Simulation summary

Task: estimate the r2SCAN result for Nb3W3Co6Ag [Cm] (+4.5% shear strain between [010] and [001]).
Answer: calculated band gap 0.0 eV

Q: What does PBEsol give for Hf₂TiN₃ [C2/m]?
A: The density of states within about 0.4 eV of the Fermi level is 0.342 states/eV per atom.

Q: What does r2SCAN give for a 2D sheet of BN (+1.5% biaxial strain in its plane)?
A: The electron affinity is 0.8 eV.

Q: What does PW91 give for a 2D sheet of GaS (-0.8% uniaxial strain in its plane, at right angles to a shortest lattice vector)?
A: The calculated band gap is 2.4 eV.

Task: estimate the PBEsol result for a 2D sheet of ordered Zn₀.₅Hg₀.₅Br₂ (+3.6% biaxial strain in its plane) (remark: without LO-TO splitting).
Answer: highest zone-center phonon 168 cm-1

Task: estimate the SCAN result for ordered Zr₀.₅Ti₀.₅Si₂ [Amm2].
Answer: density of states within about 0.2 eV of the Fermi level 0.207 states/eV per atom

Q: What does PBE give for a sheet of Bi2Se3 (+2% biaxial strain in its plane)?
A: The calculated smallest direct gap is 1.142 eV.

Q: What does PBE give for ordered Mg₂Si₀.₅Ge₀.₅ [P4/mmm]?
A: The elastic constant C44 is 43.25 GPa, the Poisson's ratio (Hill average) is 0.174, the longitudinal speed of sound in a polycrystal is 6.716 km/s, the transverse speed of sound in a polycrystal is 4.220 km/s and the elastic Debye temperature is 492.9 K.

Task: estimate the PET-MAD-S 1.6 (machine-learned potential) result for B1 CaS (at 0.5 GPa).
Answer: volume 23 Å³/atom
Experiment gives CaS (Fm-3m) at ambient pressure a volume of 23.03 Å³/atom (diffraction).

Task: estimate the PBE result for In₂AlNP₂ [P3m1] (at 4.5 GPa).
Answer: lattice constant a 3.765 Å, lattice constant c 9.612 Å, density 4.681 g/cm³, mean distance to the nearest neighbour 2.295 Å and mean distance from the P site to its 4 nearest neighbours 2.432 Å

Task: estimate the SCAN result for Mg2PCl [R3m] (+2.4% biaxial strain in the (0001) plane).
Answer: calculated smallest direct gap 0.617 eV

Q: What does PET-OMat-S (machine-learned potential) give for Be₂Ir₄GaAl [R-3m] (+1.6% biaxial strain in the (0001) plane)?
A: The volume is 13 Å³/atom.

Task: estimate the PBEsol result for Ag₃Cu₃SnSb [Pmm2].
Answer: formation energy 0.1 eV/atom

Task: estimate the RPBE result for a 2D sheet of Bi₂As₄Se₆Te₃.
Answer: calculated smallest direct gap 0.792 eV

Task: estimate the rev-vdW-DF2 result for ordered CdTe₀.₅S₀.₅ [P4/mmm] (remark: doubtful).
Answer: density of states within about 0.2 eV of the Fermi level 0.236 states/eV per atom

Q: What does CHGNet 0.3.0 (machine-learned potential) give for ordered Mg₀.₅Zn₀.₅O [P3m1] (-3% biaxial strain in the (10-10) plane)?
A: The energy relative to the unstrained cell is 15.84 meV/atom and the mean in-plane stress, positive in tension is -8.957 GPa.

Q: What does r2SCAN give for CsSrBr₃ [Pnma]?
A: The formation energy is -2.4 eV/atom.

Q: What does PBE give for Li₂MnCd₂Si₃ [Pn-3m]?
A: The formation energy is 0.3 eV/atom.

Q: What does PBEsol give for InGa₆AlN₈ [Pm] (+1% biaxial strain in the (010) plane, other dimensions held)?
A: The energy relative to the unstrained cell is 3.163 meV/atom and the mean in-plane stress, positive in tension is 4.202 GPa.

Q: What does r2SCAN give for ordered W₀.₃₇₅Mo₀.₆₂₅N [Pm]?
A: The formation energy is -0.4 eV/atom.

Task: estimate the r2SCAN result for Sr₂HfRuO₆ [C2/m] (+3% biaxial strain in the (001) plane).
Answer: longest distance from Sr to its first shell of neighbours 3.099 Å and strain normal to the (001) plane -2.871 %

Q: What does PET-OMAD-S (machine-learned potential) give for Mo₂N [I4₁/amd] (-1.5% biaxial strain in the (001) plane)?
A: The energy relative to the unstrained cell is 9.326 meV/atom and the mean in-plane stress, positive in tension is -9.034 GPa.

Q: What does r2SCAN give for orthorhombic BaTiO₃ (+0.5% biaxial strain in the (001) plane)?
A: The calculated smallest direct gap is 3.335 eV.
When unstrained BaTiO3 (tetragonal, P4mm) is measured, the smallest direct gap is 3.13 eV (single crystal, 298 K, from k^2 extrapolation, optical absorption edge).

Q: What does GFN1-xTB (tight binding) give for kochkarite (PbBi₄Te₇)?
A: The volume is 30 Å³/atom.

Task: estimate the PBEsol result for 2H-SiC.
Answer: calculated band gap 2.2 eV
Measurements on it find a band gap of 3.2 eV (2H).

Q: What does WC give for Fe₃Sn [Fm-3m]?
A: The volume is 13 Å³/atom.
Experimentally, Fe3Sn (P63/mmc) has a volume of 13.98 Å³/atom (diffraction).

Q: What does LDA give for KBiZr₂O₆ [Pmm2] (remark: doubtful)?
A: The hole mass (harmonic mean over directions) is 1.725 m_e.

Task: estimate the MACE-MPA-0 (machine-learned potential) result for BaSr₂Sn₃O₉ [P4/mmm] (-1.5% biaxial strain in the (001) plane).
Answer: energy relative to the unstrained cell 6.236 meV/atom and mean in-plane stress, positive in tension -4.887 GPa

Q: What does PBEsol give for NaCl-type GdS (+3% biaxial strain in the (11-20) plane)?
A: The calculated band gap is 0.0 eV.

Task: estimate the r2SCAN result for a 2D sheet of Al₆Te₃SeS₂.
Answer: mean distance to the nearest neighbour 2.452 Å, height between the outermost atoms 5.384 Å, lattice constant a 3.875 Å, lattice constant b 19.94 Å and mean distance from the Al site to its 4 nearest neighbours 2.534 Å

Task: estimate the PBEsol result for a 2D sheet of Cr₂F₃Cl₃ (+1.6% uniaxial strain in its plane, at right angles to a shortest lattice vector).
Answer: largest spin moment on one atom 2.717 μB, energy relative to the unstrained cell 1.027 meV/atom and uniaxial stress, positive in tension 0.760 N/m

Q: What does PBEsol give for K₃B₂Nb₃O₁₂ [P31m] (remark: doubtful)?
A: The hole mass (harmonic mean over directions) is 2.994 m_e.